Calculated properties

orthorhombic Ag3PSe4 [Pmn21, No. 31], (100)-oriented surface, 11.8 Å film; HSE12; calculated smallest direct gap 2.318 eV
AgZnAsO4 [I-4], (100) surface, 7.5 Å film; PBEsol; calculated smallest direct gap 1.137 eV
Mg2SeTe [R-3m], (10-10) surface, 10.4 Å film; HSE06; calculated smallest direct gap 1.024 eV
Fr4RbBr5 [Immm]; optPBE-vdW; calculated smallest direct gap 3.791 eV
CsRbY2Se4 [P-6m2], (11-20) surface, 8.4 Å film; HSE06; calculated smallest direct gap 3.083 eV
orthorhombic O4TaY [Pmn21, No. 31], (100)-oriented surface, 7.1 Å film; PBEsol; calculated smallest direct gap 3.239 eV; vs experimental value: bulk O4TaY (C2/c): band gap = 5.0 eV (transmittance)
rhombohedral O11Ta2W2 [R-3m, No. 166], 2D slab, 2 layers; HISS; calculated smallest direct gap 5.156 eV
hexagonal KO2Y [P63/mmc, No. 194]; N12-SX; calculated smallest direct gap 5.854 eV
CaSnO3 [Cmcm], (110) surface, 12.0 Å film; optB86b-vdW; calculated smallest direct gap 1.728 eV
monoclinic AsCdCs2H [P21/m, No. 11]; HSE06; calculated smallest direct gap 2.157 eV
tetragonal AcBrO [P4/nmm, No. 129]; HSE06; calculated smallest direct gap 5.500 eV
trigonal BInSb2 [P3m1, No. 156], (11-20)-oriented surface, 4.0 Å film; BEEF-vdW; calculated smallest direct gap 0.758 eV
tetragonal Mg3Se4Sn [I-42m, No. 121]; HSE06; calculated smallest direct gap 2.366 eV; hole mass (harmonic mean over directions) 0.698 m_e
monoclinic ClRhTe [C2/m, No. 12], 2D slab, 3 layers; HSE06+D3(BJ); calculated smallest direct gap 1.846 eV; hole mass (harmonic mean over directions) 2.006 m_e; vs experimental value: bulk ClRhTe (C2/m): band gap = 0.7 eV (295 K, transmission EELS excitation onset)
monoclinic GaLiO6Si2 [C2/c, No. 15], (001)-oriented surface, 9.9 Å film; HISS; calculated smallest direct gap 5.093 eV
rhombohedral O6Pb3Sn [R-3, No. 148], (11-20)-oriented surface, 11.9 Å film; HSEsol; calculated smallest direct gap 1.919 eV